vdW-DF2 run on (010) orthorhombic PdSnZr surface (Pnma, No. 62), 9.0 Å film finished: N(E) within ~0.2 eV of E_F = 0.863 states/eV per atom
HSE06 run on Mg4FePt5Pd4 (C2/m), close pair finished: N(E) within ~0.4 eV of E_F = 0.313 states/eV per atom, spin polarization ratio near the Fermi energy = -6.64 %, total magnetization of the cell = 7.992 μB, largest atomic spin magnetic moment = 3.559 μB
r2SCAN run on trigonal ordered Mg0.25Hg0.25Zn0.5Te (P3m1, No. 156), Hg_Mg (q = 0) defect, 32-atom cell, from the pure elements finished: E_form = 1.7 eV
PBEsol run on trigonal Au2Ga2Zn (P-3m1, No. 164) finished: formation energy per atom = -0.2 eV per atom
LDA run on rhombohedral S8TaZr3 (R-3m, No. 166), freestanding sheet, 3 layers finished: N(E) within ~0.2 eV of E_F = 0.346 states/eV per atom
LDA run on (001) orthorhombic BaCu2S2 surface, 20.4 Å film finished: ionisation energy = 2.8 eV
SevenNet-0 (machine-learned potential) run on (11-20) rhombohedral ordered Cd0.5Zn0.5S0.75Se0.25 surface (R3m, No. 160), 4.0 Å film finished: surface energy σ = 0.3 J/m^2
HSE06 run on orthorhombic CaPtSb (Pnma, No. 62) finished: N(E) within ~0.4 eV of E_F = 0.332 states/eV per atom
HISS run on (110) orthorhombic Li3NbO4 surface (Pmn2_1, No. 31), 8.5 Å film finished: calculated band-gap energy = 7.3 eV
PET-OMAD-S+D3(BJ) (machine-learned potential) run on monoclinic ordered RhAl0.5Ga0.5 (P2_1, No. 4) finished: alloy formation enthalpy from the P213 parent compounds RhAl and RhGa = 0.286 meV per atom
PBEsol run on tetragonal AuCuPd4Pt2 (I4/mmm, No. 139) finished: cell volume per atom = 15 Å3/atom
PBEsol run on trigonal F6InMoZn (P312, No. 149), Cu_i (q = 0) defect, 27-atom cell, from the pure elements finished: E_form = 3.2 eV
HSEsol run on tetragonal Ce2PbPd2 (P4/mbm, No. 127) finished: N(E) within ~0.2 eV of E_F = 1.001 states/eV per atom
r2SCAN run on (100) orthorhombic Ba3Ga2Pd2 surface (Immm, No. 71), 8.7 Å film finished: WF = 2.6 eV
MS1 run on (100) tetragonal PPt3Y surface (I4mm, No. 107), 4.0 Å film finished: WF = 3.9 eV
r2SCAN-L run on (001) monoclinic P4V surface (C2/m, No. 12), 14.6 Å film (remark: doubtful: it includes the strain energy of another functional's geometry) finished: surface energy σ = 1.3 J/m^2
r2SCAN run on cubic ordered Hf0.75Zr0.25CoNiIn (P-43m, No. 215) finished: net magnetization = 0.5 μB per atom
HSE06 run on Ti2Ni (Cmcm) finished: N(E) within ~0.4 eV of E_F = 0.588 states/eV per atom
r2SCAN+SOC run on tetragonal Cu4In2MgTi (P4/mmm, No. 123), Pd_Cu defect, 1 in 16 finished: N(E) within ~0.4 eV of E_F = 0.339 states/eV per atom
SevenNet-l3i5 (machine-learned potential) run on CsCl-type ScZn finished: cell volume per atom = 19 Å3/atom [experiment: volume 18.80 Å³/atom (diffraction)]
r2SCAN+SOC run on trigonal ordered Cd0.25Zn0.75S0.75Te0.25 (P3m1, No. 156), In_Cd defect (next to 1 S and 3 Te), 1 in 6 (remark: doubtful: it includes the strain energy of another functional's geometry) finished: energy of substitution = 1.0 eV
r2SCAN+SOC run on (11-20) trigonal C4HfSi2W surface (P3m1, No. 156), 6.4 Å film (remark: doubtful: it includes the strain energy of another functional's geometry) finished: surface energy σ = 1.7 J/m^2
HSE12 run on (110) monoclinic Bi2Ge2O7 surface (C2/m, No. 12), 5.7 Å film finished: calculated E_g^dir = 4.482 eV
MACE-MPA-0 (machine-learned potential) run on triclinic ordered Hf1.5Zr0.5NbVN4 (P1, No. 1) finished: formation energy per atom = -1.4 eV per atom